DFT results

Calculations on rock-salt LaO (Fm-3m) (-3% biaxial strain in the (001) plane) with HISS+SOC yield a calculated E_gap of 0.00 eV. Measurements on unstrained LaO (NaCl type, Fm-3m) find a band gap of 0 eV (metallic, no gap).

With TASK, we obtain for Hg₆S₅Se (Pmm2) (remark: doubtful: the gap is so narrow that the bands may be crossed or inverted) a calculated E_gap of 0.14 eV.

With DFT-HSE06, we obtain for MgSc₂In₃ (P2/m) a calculated E_gap of 0.00 eV.

Calculations on CdGaAlSTe₂Se (P1) with DFT-HSE06 yield a calculated E_gap of 2.36 eV.

Calculations on MgTiAgIn (P4mm) with DFT-HSE06 yield a calculated E_gap of 0.00 eV.

With DFT-r2SCAN, we obtain for SrSnSSe (P4/mmm) a calculated E_gap of 0.22 eV.

With DFT-HSE06, we obtain for hexagonal La₂O₃ (P3̄m1) (+2% uniaxial deformation along [11̄00], cell otherwise fixed) a calculated E_gap of 5.17 eV. When unstrained La2O3 (P-3m1) is measured, the band gap is 6.0 eV.

Calculations on Ca₂FeO₃ (Immm) with PBEsol+DMFT (remark: not the ground state) yield a calculated E_gap of 3.69 eV.

With DFT-r2SCAN, we obtain for AlP (P4₂/mnm) a calculated E_gap of 2.16 eV. Measurements on AlP (zincblende, F-43m) find a band gap of 2.43 eV (300 K, indirect).

With DFT-HSE06, we obtain for YSc₂InN₄ (P4/mmm) ((001) plane strained biaxially by +2%) a calculated E_gap of 1.01 eV.

With DFT-HSE06, we obtain for BeAl2Te3Se (P1) a calculated E_gap of 2.43 eV.

With WC, we obtain for Zr₃Ru (Immm) a calculated E_gap of 0.00 eV.

Calculations on HfSi₃C₄ (P4̄m2) with DFT-HSE06 yield a calculated E_gap of 1.41 eV.

With DD-RSH-CAM, we obtain for Ga₂AlN₃ (I4̄m2) ((110) plane strained biaxially by -2.25%) a calculated E_gap of 4.43 eV. When Ga2AlN3 (alloy, P63mc) is measured, the band gap is 4.09 eV (film, photoluminescence peak).

Calculations on ordered Cd₀.₂₅Zn₀.₇₅Se₀.₂₅Te₀.₇₅ (R3m) (under 2 GPa) with DFT-HSE06 yield a calculated E_gap of 1.94 eV.

With DD-PBE0, we obtain for Li₂CaSe₂ (P3̄m1) a calculated E_gap of 4.28 eV.

Calculations on CsNaCdO₂ (C2/m) with LMBJ yield a calculated E_gap of 2.99 eV.

With OFR2, we obtain for MoTeS₄ (P2/m) ((100) plane strained biaxially by +3%) a calculated E_gap of 0.00 eV.

Calculations on ordered PbZnS₀.₅Se₁.₅ (R3m) with evGW@r2SCAN yield a calculated E_gap of 0.98 eV.

With DFT-r2SCAN, we obtain for LaGe₅ (Immm) ((100) plane strained biaxially by +1.5%) a calculated E_gap of 0.00 eV. When unstrained LaGe5 (Immm) is measured, the band gap is 0 eV (a metal, no gap).

Calculations on ordered CuIn₀.₅Al₀.₅Se₁.₅S₀.₅ (P1) with DFT-HSE06 yield a calculated E_gap of 1.63 eV.

Calculations on SrMg₂H₆ (P4/mmm) (under 16 GPa) with DFT-HSE06 yield a calculated E_gap of 3.62 eV.

With DFT-HSE06, we obtain for Rb2SnBr6 (I4/m) a calculated E_gap of 2.44 eV.

With DFT-HSE06, we obtain for K₃Sr₃P₂Sb (P6̄2m) a calculated E_gap of 0.91 eV.

Calculations on 2H-ScCuO₂ (P6₃/mmc) with DFT-HSE06 yield a calculated E_gap of 3.67 eV. As measured, ScCuO2 (phase not stated) has an optical gap of 3.3 eV.

With M06-SX, we obtain for ordered SiSbTe₀.₅Se₂.₅ (P1) (under 3 GPa) a calculated E_gap of 1.03 eV.

With r2SCAN+SOC, we obtain for ordered Zr₄Al₀.₅Ga₀.₅ (P4/m) a calculated E_gap of 0.00 eV.

Calculations on KNa₂SbO₄ (I4̄2m) with DFT (LDA) yield a calculated E_gap of 2.79 eV.

With HSE12s, we obtain for V2MoCr (F-43m) (+1.5% biaxial strain in the (001) plane) a calculated E_gap of 0.00 eV.

With DFT-r2SCAN, we obtain for CuMnAs (P4/nmm) ((001) plane strained biaxially by -1%) (remark: not the ground state; doubtful: it relaxed to a cell whose proportions differ from the given one's by over 8%) a calculated E_gap of 0.00 eV.

Calculations on ordered Sn₀.₅Ge₀.₅O₂ (I4̄m2) with DFT-PBEsol yield a calculated E_gap of 1.28 eV.

Calculations on MgCdInBi (Pmmm) ([001] axis strained uniaxially by -0.8%) with DFT-HSE06 yield a calculated E_gap of 0.00 eV.